Calculated properties

Formula; Symmetry; Case; Theory; ΔG_pbx (pH 0, 0.3 V) [eV atom⁻¹]; Atomic fraction lost to dissolution or gas evolution at pH 0 and 0.3 V (excluding O and H) [%]; Volume ratio of oxygen-containing solid products to the parent phase at pH 0 and 0.3 V
tetragonal B2C2Sr; P4/mbm; pH: 0; a Pourbaix diagram (r2SCAN, with tabulated energies of ions and oxides); 2.82; 100; 0.0